Computed values

We ran SevenNet-0 (machine-learned potential) on Ta5Pt [C2/m] (+1.5% biaxial strain in the (100) plane, other dimensions held) and found that its lowest optical phonon at the zone centre (negative if imaginary) is 42.98 cm⁻¹.

We ran LDA on B20 CoSi [P213] and found that its volume is 10.3 Å³/atom.

We ran r²SCAN on ordered Sn0.125Si0.875 [I-42m] (-3% biaxial strain in the (001) plane) and found that its strain normal to the (001) plane is 2.267 %.

When SrYPt2Zn2 [P-3m1] is calculated with LDA, the volume is 20.3 Å³/atom.

We ran SCAN on ScSbO4 [Cmmm] and found that its electron effective mass is 0.36 m_e.

When TaZr2Mo5 [I4/mmm] is calculated with HSE06, the volume is 17.1 Å³/atom.

When Na2MoBr6 [R-3] (-4.5% uniaxial strain along [11-20], other dimensions held) is calculated with HISS, the largest spin moment on one atom is 1.686 μB.

When LiSrAs [P4/nmm] is calculated with LDA (remark: without LO-TO splitting), the highest zone-center phonon is 401 cm-1.

We ran LDA on MgTi2Au3 [P4/mmm] (remark: doubtful: it includes the strain energy of another functional's geometry) and found that its formation energy is -0.46 eV/atom.

We ran EAM (force field) on Ti2WCu6 [P6/mmm] and found that its bulk modulus is 125 GPa.

When CoNiAg4 [P4/mmm] (on the lattice of CoNiCu4) is calculated with r²SCAN, the mean distance to the nearest neighbour is 2.462 Å and the mean distance from the Ag site to its 12 nearest neighbours is 2.531 Å.

We ran r²SCAN on AuPO4 [I-4] and found that its density is 6.489 g/cm³, its mean distance to the nearest neighbour is 1.619 Å, its lattice constant a is 5.919 Å and its mean distance from the P site to its 4 nearest neighbours is 1.543 Å.

When Ag3AlGa2S6 [P31m] is calculated with PBEsol, the formation energy is -0.53 eV/atom.

We ran PET-OMat-S (machine-learned potential) on BaSrPb4Te6 [C2/m] and found that its bulk modulus is 35 GPa.

We ran HISS on CaMnF6 [R-3] and found that its magnetic moment is 0.38 μB/atom.

When LaYO3 [R-3] is calculated with r²SCAN, the volume is 16.0 Å³/atom.

When La2Hf2O7 pyrochlore is calculated with r²SCAN+D3(BJ), the lowest optical phonon at the zone centre (negative if imaginary) is 55.25 cm⁻¹, the mean electronic relative permittivity is 4.307, the long-wavelength refractive index (mean over directions) is 2.075 and the birefringence (extraordinary less ordinary index) is 0.000.

We ran r²SCAN+D3(BJ) on RaSnF6 [R-3] (at 3 GPa) and found that its volume is 14.4 Å³/atom.

We ran PET-OMAD-S (machine-learned potential) on rock-salt ZnO and found that its volume is 9.7 Å³/atom. In experiments on ZnO (P63mc), the volume is 11.90 Å³/atom (293 K, diffraction).

We ran r²SCAN+D3(BJ) on CaAgSeCl [R-3m] (+1.5% biaxial strain in the (0001) plane) (remark: without LO-TO splitting) and found that its highest zone-center phonon is 252 cm-1.

We ran HSE06+D3(BJ) on ordered Mo0.5W0.5Se2 [P-6m2] and found that its volume is 18.9 Å³/atom.

When BaHfP2O8 [C2/m] (+1.5% uniaxial strain along [001]) is calculated with GAM, the mean electronic relative permittivity is 2.928 and the long-wavelength refractive index (mean over directions) is 1.711.

When Sc2BiS4 [C2/m] is calculated with HSE06, the density of states within about 0.2 eV of the Fermi level is 0.076 states/eV per atom.

We ran PBEsol on Sc2Ru3Sn [Cmmm] and found that its longitudinal speed of sound in a polycrystal is 5.600 km/s, its transverse speed of sound in a polycrystal is 2.961 km/s and its elastic Debye temperature is 391.6 K.